Simulation summary

r2SCAN+rVV10 gives Rh(CO$_{2}$)(CO$_{3}$) (space group P3) a density of 3.29 g/cm³, a signed distance to the hull of all other phases (positive above) of 52 meV per atom and a cohesive energy E$_{c}$ of 5.62 eV/atom. r2SCAN meta-GGA predicts that CrTh$_{2}$N$_{4}$ (space group I4/mmm) has a G-modulus of 129 GPa and a Young's modulus of 325 GPa. DFT (PBEsol) gives a MnFe$_{2}$B(111) slab (space group Pnma) a surface energy σ of 3.3 J m⁻². r2SCAN+rVV10 predicts that Hf2VMn3 (space group P63/mmc) has an E$_{form}$ of -0.2 eV/atom. r2SCAN meta-GGA predicts that TaRe$_{3}$Co$_{8}$B$_{4}$ (space group Pm) has a cell volume per atom of 10 A^3/atom. r2SCAN+rVV10 gives GaMoSbSe5 (space group P21/c) a density of 5.65 g/cm³, a signed distance to the hull of all other phases (positive above) of 34 meV per atom and a cohesive energy E$_{c}$ of 3.72 eV/atom. r2SCAN meta-GGA predicts that TiGe$_{2}$N$_{4}$ (space group P6$_{3}$/mmc) (spin-paired calculation) has a cell volume per atom of 12 A^3/atom. r2SCAN+U gives Cu$_{2}$FeGaRh$_{2}$O$_{7}$ (space group R3m) an E$_{form}$ of -1.2 eV/atom. r2SCAN meta-GGA predicts that NbGe$_{5}$ (space group P2/c) has a density of 6.43 g/cm³, a signed distance to the hull of all other phases (positive above) of 138 meV per atom, a cohesive energy E$_{c}$ of 4.33 eV/atom and a density of states at the Fermi level of 0.25 per eV per atom. r2SCAN meta-GGA gives Cu$_{2}$Al$_{2}$O$_{5}$ (space group R-3m) (remark: the magnetic order is undecided) a magnetization M of 0.2 μB per atom. PBEsol+DMFT at 600 K with a fixed double counting predicts that KCo$_{2}$Te$_{2}$ (space group Cmmm) (double counting: fixed, kelvin: 600) has an average long-lived magnetic moment of the Co atoms from DMFT of 1.30 μB. r2SCAN+U+rVV10 predicts that Ni2Mo3O8 (space group P63mc) has an incompressibility of 199 GPa. In the lab, Sb2S3 (Pnma) shows a volume of 24.41 Å³/atom (diffraction). r2SCAN+rVV10 predicts that stibnite (Sb$_{2}$S$_{3}$) has a cell volume per atom of 26 A^3/atom. r2SCAN meta-GGA gives MnNb$_{8}$O$_{7}$ (space group P4/mmm) a calculated electronic band gap of 0.0 eV. r2SCAN meta-GGA predicts that TaFe3 (space group I-42d) has a calculated electronic band gap of 0.0 eV. r2SCAN+rVV10 gives WRh$_{3}$As$_{5}$ (space group P2$_{1}$) an E$_{form}$ of -0.4 eV/atom. r2SCAN meta-GGA predicts that AlPO$_{4}$ (space group P2$_{1}$/c) has a magnetization M of 0.0 μB per atom. HSE06 hybrid DFT gives Sr2RuO5 (space group P21/c) a cell volume per atom of 15 A^3/atom. r2SCAN+rVV10 predicts that MgCN$_{2}$ (space group Pnnm) has a cell volume per atom of 10 A^3/atom. r2SCAN meta-GGA gives Mn3Te4 (space group P-43m) an E$_{form}$ of -0.4 eV/atom. r2SCAN+rVV10 gives Au2Sn3S4 (space group R-3m) a density of 6.97 g/cm³, a signed distance to the hull of all other phases (positive above) of 282 meV per atom, a cohesive energy E$_{c}$ of 3.49 eV/atom and a density of states at the Fermi level of 0.06 per eV per atom. r2SCAN meta-GGA predicts that Cs2IF (space group P4/nmm) has a magnetization M of 0.0 μB per atom. r2SCAN+U gives Li4Mn8Fe3AlO16 (space group Pm) a maximum atomic magnetic moment μ$_{max}$ of 4.00 μB, a magnetization of 0.75 T and an energy change from FM to the most stable non-FM ordering of -170 meV per magnetic atom. r2SCAN meta-GGA gives TiTa3N4 (space group Pm-3m) an E$_{form}$ of -1.2 eV/atom.